formula & space group & system & method & result & experiment \\
\hline
tetragonal TaVS5 & I4mm & under an applied pressure of 1 GPa & PBEsol & average DOS within approximately ±0.2 eV of the Fermi level 0.558 states/eV per atom & - \\
trigonal WSSe & P3m1 & [11-20] axis strained uniaxially by +0.75% & PBE+D3(BJ) & computed direct gap E_g,dir 0.952 eV & WSSe (alloy, P63/mmc): optical gap = 1.77 eV (1 layer, micro-photoluminescence peak) \\